When rocksalt lithium chloride (+1% uniaxial strain along [111]) is calculated with BLYP (remark: without LO-TO splitting), the highest-frequency Γ mode without LO–TO splitting is 113 cm-1. In experiments on LiCl (Fm-3m), the highest zone-centre phonon is 201 cm⁻¹ (film, far-infrared transmission).
When ScCuTe2 (P3m1) (+2% uniaxial strain along [11-20]) is calculated with DFT-PBE (remark: without LO-TO splitting), the highest-frequency Γ mode without LO–TO splitting is 215 cm-1.
We ran MACE-MPA-0 (machine-learned potential) on RuCoB2 (P2_1/m) (remark: without LO-TO splitting) and found that its highest-frequency Γ mode without LO–TO splitting is 582 cm-1.
We ran DFT (LDA) on cubic sodium tantalate (remark: without LO-TO splitting) and found that its highest-frequency Γ mode without LO–TO splitting is 613 cm-1.
When Li2PdAl (F-43m) is calculated with DFT-PBEsol (remark: without LO-TO splitting), the highest-frequency Γ mode without LO–TO splitting is 438 cm-1.
We ran DFT (LDA) on ScBN2 (P4/mmm) (remark: without LO-TO splitting) and found that its highest-frequency Γ mode without LO–TO splitting is 743 cm-1.
We ran DFT-PBE on SnSiO4 (F-43m) (remark: without LO-TO splitting) and found that its highest-frequency Γ mode without LO–TO splitting is 1045 cm-1.
We ran DFT-PBEsol on CoCu2 (Fm-3m) (remark: without LO-TO splitting) and found that its highest-frequency Γ mode without LO–TO splitting is 257 cm-1.
When Ta3VC2N2 (P3m1) is calculated with PET-OMAD-S (machine-learned potential) (remark: without LO-TO splitting), the highest-frequency Γ mode without LO–TO splitting is 675 cm-1.
We ran DFT-PBEsol on LiMgSb (P4/nmm) (remark: without LO-TO splitting) and found that its highest-frequency Γ mode without LO–TO splitting is 360 cm-1.
We ran DFT-r2SCAN on zincblende silicon carbide (+1.5% biaxial strain in the (001) plane) (remark: without LO-TO splitting) and found that its highest-frequency Γ mode without LO–TO splitting is 778 cm-1. Experiment gives unstrained SiC (3C (zinc blende), F-43m) a highest zone-centre phonon of 797.5 cm⁻¹ (292 K, FTIR reflectance).
When t-zirconia (-3% biaxial strain in the (001) plane) is calculated with DFT-PBE (remark: without LO-TO splitting), the highest-frequency Γ mode without LO–TO splitting is 683 cm-1. In experiments on unstrained ZrO2 (tetragonal, P42/nmc), the highest zone-centre phonon is 648 cm⁻¹ (powder, Raman spectroscopy).
When zinc-blende GaSb (F-43m) is calculated with RPBE (remark: without LO-TO splitting), the highest-frequency Γ mode without LO–TO splitting is 211 cm-1. Experimentally, it has a highest zone-centre phonon of 226 cm⁻¹ (by Raman scattering, on a bulk sample).
We ran r2SCAN+D3(BJ)-ATM on LaBiAl2O6 (P4/mmm) (remark: without LO-TO splitting) and found that its highest-frequency Γ mode without LO–TO splitting is 715 cm-1.
When ordered In0.5Ga0.5Se (R3m) is calculated with PBE+D3 (remark: without LO-TO splitting), the highest-frequency Γ mode without LO–TO splitting is 262 cm-1.
When Ca3In (Fm-3m) (+0.75% biaxial strain in the (111) plane) is calculated with CHGNet 0.3.0 (machine-learned potential) (remark: without LO-TO splitting), the highest-frequency Γ mode without LO–TO splitting is 160 cm-1.
When AlBP2 (P-4m2) is calculated with PBEsol+D3(BJ) (remark: without LO-TO splitting), the highest-frequency Γ mode without LO–TO splitting is 678 cm-1.
We ran DFT-r2SCAN on defect chalcopyrite cadmium indium telluride (I-4) (remark: without LO-TO splitting) and found that its highest-frequency Γ mode without LO–TO splitting is 172 cm-1. Measurements on CdIn2Te4 (I-42m) find a highest zone-centre phonon of 169 cm⁻¹ (infrared reflectivity).
When ordered AlSe0.75S0.25 (P3m1) (+1% uniaxial strain along [11-20]) is calculated with PBE+D3(BJ) (remark: without LO-TO splitting), the highest-frequency Γ mode without LO–TO splitting is 469 cm-1.
When silicon-III (at 3 GPa) is calculated with PET-MAD-S 1.6 (machine-learned potential) (remark: without LO-TO splitting), the highest-frequency Γ mode without LO–TO splitting is 478 cm-1. Experimentally, Si (diamond cubic, Fd-3m) at ambient pressure has a highest zone-centre phonon of 520.4 cm⁻¹ (Raman spectroscopy).
When TiSi2C3 (P3m1) is calculated with PET-OMat-S (machine-learned potential) (remark: without LO-TO splitting), the highest-frequency Γ mode without LO–TO splitting is 846 cm-1.
We ran Tersoff (force field) on wurtzite Si0.5Ge0.5 (-0.75% uniaxial strain along [1-100]) (remark: without LO-TO splitting) and found that its highest-frequency Γ mode without LO–TO splitting is 452 cm-1. When Si0.5Ge0.5 (diamond-type random alloy, Fd-3m) is measured, the highest zone-centre phonon is 490 cm⁻¹ (film, 300 K, Raman scattering).
When Fe5Co3B4 (Cm) is calculated with MACE-MPA-0 (machine-learned potential) (remark: without LO-TO splitting), the highest-frequency Γ mode without LO–TO splitting is 534 cm-1.
We ran SevenNet-0 (machine-learned potential) on Cu6AlSn (Pmm2) (remark: without LO-TO splitting) and found that its highest-frequency Γ mode without LO–TO splitting is 271 cm-1.